[r2SCAN+U] NaFe4In2SbO12 (No. 53): magnetic moment per atom = 0.0 Bohr magnetons per atom
[r2SCAN] Li3Mn4CuP4 (No. 111): magnetic moment per atom = 0.0 Bohr magnetons per atom
[r2SCAN] ordered In0.5Al0.5N (No. 122): magnetic moment per atom = 0.0 Bohr magnetons per atom
[r2SCAN+rVV10] ZnGa(CN2)N (P3m1): magnetic moment per atom = 0.0 Bohr magnetons per atom
[r2SCAN+rVV10] Sc3MgPtP5 (Cm): magnetic moment per atom = 0.0 Bohr magnetons per atom
[r2SCAN+rVV10] Mg5Se3 (No. 129): magnetic moment per atom = 0.0 Bohr magnetons per atom
[r2SCAN+U] Ni2IrO5 (No. 12): magnetic moment per atom = 0.0 Bohr magnetons per atom
[r2SCAN+rVV10] Sr2AuHgGeAs (No. 51): magnetic moment per atom = 0.0 Bohr magnetons per atom
[r2SCAN] Zn4Ge5As6Te (No. 216): magnetic moment per atom = 0.0 Bohr magnetons per atom
[r2SCAN+rVV10] PtWSe4 (No. 12): magnetic moment per atom = 0.0 Bohr magnetons per atom
[r2SCAN+rVV10] Ti2CO2 (No. 12): magnetic moment per atom = 0.0 Bohr magnetons per atom
[r2SCAN] La2Fe3CoGe4 (No. 21) (remark: the magnetic order is undecided): magnetic moment per atom = 0.0 Bohr magnetons per atom
[r2SCAN+U] Cu2VO3 (P-62c): magnetic moment per atom = 0.0 Bohr magnetons per atom
[r2SCAN+rVV10] InAlNbTe5 (No. 2) (remark: the magnetic order is undecided): magnetic moment per atom = 0.1 Bohr magnetons per atom
[r2SCAN] ScNiGa (No. 62): magnetic moment per atom = 0.0 Bohr magnetons per atom
[r2SCAN] Li2Fe3N3 (Cm): magnetic moment per atom = 0.0 Bohr magnetons per atom
[r2SCAN] BaV4O6 (No. 123): magnetic moment per atom = 0.0 Bohr magnetons per atom
[r2SCAN] Li2TaO3(OH) (I-4): magnetic moment per atom = 0.0 Bohr magnetons per atom
[r2SCAN] Ta2O2N (No. 187) (remark: the magnetic order is undecided): magnetic moment per atom = 0.2 Bohr magnetons per atom
[r2SCAN] NiPd6In (No. 225): magnetic moment per atom = 0.0 Bohr magnetons per atom
[r2SCAN] Zr3NS4O17F5 (No. 1): magnetic moment per atom = 0.0 Bohr magnetons per atom
[r2SCAN] Zr2Mn5Sn3 (No. 99): magnetic moment per atom = 1.1 Bohr magnetons per atom
[r2SCAN] VPd6Sn (P4/mmm): magnetic moment per atom = 0.0 Bohr magnetons per atom
[r2SCAN] Sr3Au2O4 (No. 59): magnetic moment per atom = 0.0 Bohr magnetons per atom
[r2SCAN] Sr3PtN2S2 (No. 123): magnetic moment per atom = 0.0 Bohr magnetons per atom
[SCAN] anti-CdCl2-type Cs2O: magnetic moment per atom = 0.0 Bohr magnetons per atom
[r2SCAN] Be3N2 (No. 166): magnetic moment per atom = 0.0 Bohr magnetons per atom
[r2SCAN] Cs2AgO(NO3) (Pca21): magnetic moment per atom = 0.0 Bohr magnetons per atom
[r2SCAN] Heusler Co2TiSn (No. 225): magnetic moment per atom = 0.5 Bohr magnetons per atom; vs measured: saturation moment per atom = 0.49 μB
[HSE06] Ge2SiO6 (No. 122): magnetic moment per atom = 0.0 Bohr magnetons per atom
[r2SCAN] Sc6Ge (C2/c) (remark: the magnetic order is undecided): magnetic moment per atom = 0.0 Bohr magnetons per atom
[r2SCAN] Sc2Si (P2/c) (remark: the magnetic order is undecided): magnetic moment per atom = 0.0 Bohr magnetons per atom